ZnIn₄As₄S (R3m) by HSE06 => computed smallest valence-to-conduction band gap at the same k-point 0.540 eV
Sn2HfGeP4 (Cm) by HSE06 => computed smallest valence-to-conduction band gap at the same k-point 1.253 eV
PbHg2ZnTe4 (P3m1) by evGW0@r²SCAN (remark: doubtful: the step to a band edge, which was taken from another method's bands, may not hold here) => computed smallest valence-to-conduction band gap at the same k-point 0.584 eV
HfO2 (Pca21) by DD-RSH-CAM => computed smallest valence-to-conduction band gap at the same k-point 7.296 eV [experiment: HfO2 (phase not stated): smallest direct gap 5.9 eV]
ZnCd2C3N6 (C2/m), -1% biaxial strain in the (010) plane by optPBE-vdW => computed smallest valence-to-conduction band gap at the same k-point 2.363 eV
Ga₄SiO₈ (C2/m), +3% biaxial strain in the (001) plane by HSE06 => computed smallest valence-to-conduction band gap at the same k-point 4.146 eV
InAl5As3P3 (P3m1) by r²SCAN => computed smallest valence-to-conduction band gap at the same k-point 1.762 eV
CsNaGe₂F₆ (Pm) by HSE06 => computed smallest valence-to-conduction band gap at the same k-point 5.162 eV
MgBeGeSiAs₄ (I4̄) by LDA => computed smallest valence-to-conduction band gap at the same k-point 1.149 eV
AlSb (P4₂/mnm) by r²SCANh => computed smallest valence-to-conduction band gap at the same k-point 1.709 eV [experiment: AlSb (F-43m): smallest direct gap 2.27 eV (300 K)]
Rb₃CdH₅ (I4/mcm), +0.8% biaxial strain in the (001) plane by LDA => computed smallest valence-to-conduction band gap at the same k-point 2.897 eV
SrTe (P6₃/mmc), +1.2% uniaxial strain along [11-20] by revPBE0 => computed smallest valence-to-conduction band gap at the same k-point 3.660 eV [experiment: unstrained SrTe (Fm-3m): smallest direct gap 3.6 eV (optical spectroscopy)]
HfSiO₄ (P4/nbm) by HISS+SOC => computed smallest valence-to-conduction band gap at the same k-point 6.714 eV
Li₂ScO₆Cl (R3̄) by HSE06 => computed smallest valence-to-conduction band gap at the same k-point 4.060 eV
YCd₂AsO₆ (R3) by HISS => computed smallest valence-to-conduction band gap at the same k-point 4.689 eV, harmonic average of the effective mass of holes over crystal directions 2.570 m₀, GH 83.60 GPa, E_Hill 216.9 GPa, stiffness matrix element C11 341.5 GPa, stiffness matrix element C12 150.2 GPa
spinel ZnGa₂O₄, at 1.5 GPa by MN15-L => computed smallest valence-to-conduction band gap at the same k-point 3.387 eV
NiAs-type BaO, +2.4% uniaxial strain along [1-100] by HSE06 => computed smallest valence-to-conduction band gap at the same k-point 3.817 eV, E_strained − E_unstrained 2.775 meV/atom, σ (uniaxial, tension positive) 1.811 GPa [experiment: unstrained BaO (NaCl type, Fm-3m): smallest direct gap 3.98 eV (single crystal, 2 K, direct gap at X point)]
NaNCO (Cmcm) by r²SCAN+D3(BJ) => computed smallest valence-to-conduction band gap at the same k-point 5.253 eV
SnO2 (Ama2) by PBEsol => computed smallest valence-to-conduction band gap at the same k-point 2.330 eV [experiment: SnO2 (rutile, P42/mnm): band gap 3.7 eV]
ScBiO₃ (Cc), -1.5% biaxial strain in the (100) plane by HSE06 => computed smallest valence-to-conduction band gap at the same k-point 3.820 eV
Li2SnS3 (Imm2) by LAK => computed smallest valence-to-conduction band gap at the same k-point 2.418 eV [experiment: Li2SnS3 (monoclinic, C2/c): band gap 2.38 eV]
CsScTe₂ (R3̄m) by mTASK => computed smallest valence-to-conduction band gap at the same k-point 2.435 eV
Sc₂S₂Te (Immm), +1.5% biaxial strain in the (100) plane by GW (G0W0@HSE06) => computed smallest valence-to-conduction band gap at the same k-point 2.688 eV
BAl₂N₃ (Cmc2₁) by MGGAC => computed smallest valence-to-conduction band gap at the same k-point 5.852 eV